Computed values

- Zn2Au4Ca (#139): r2SCAN K0 106 GPa
- W8Ta (#139): r²SCAN+rVV10 K0 312 GPa
- tetragonal W5Si3: PBEsol K0 285 GPa
- Y2NS (R-3m): r2SCAN K0 126 GPa
- Pt3P2S8 (P-3m1): r2SCAN K0 12 GPa
- InAsTe3 (#62): r²SCAN+rVV10 K0 24 GPa
- Zr5ZnSb2 (I4/mcm): r2SCAN K0 117 GPa
- Co5O8 (#12): r2SCAN K0 184 GPa
- ZrPbTl2Se4 (#15): r²SCAN+rVV10 K0 44 GPa
- MoRb2F8 (#62): r²SCAN+rVV10 K0 27 GPa
- In5Pd2Sc4 (#55): r2SCAN K0 80 GPa
- AcZnGa3 (I4mm): r²SCAN+rVV10 K0 75 GPa
- CaV2O6 (C2/m): r2SCAN K0 62 GPa; vs observed: bulk modulus = 49.1 GPa (powder, high-pressure synchrotron X-ray diffraction)
- Ga2BeS4 (#121): r2SCAN K0 62 GPa
- AlNi2Sc2 (#127): r2SCAN K0 112 GPa
- Ru3Sc3Pa (#160): r2SCAN K0 128 GPa
- L10-ordered GaMn: r2SCAN K0 100 GPa
- Ca2MgP2 (Cmc21): r2SCAN K0 53 GPa
- Zr2MgO5 (#63): PBEsol K0 150 GPa
- Pt5TiSb (#123): r2SCAN K0 199 GPa
- Ag2BaGe2 (#139): r²SCAN+rVV10 K0 68 GPa
- Bi2Se (#164): r²SCAN+rVV10 K0 37 GPa
- Sc2Sr3O6 (#167): r²SCAN+rVV10 K0 112 GPa
- GaSbTe2 (#160): r²SCAN+rVV10 K0 26 GPa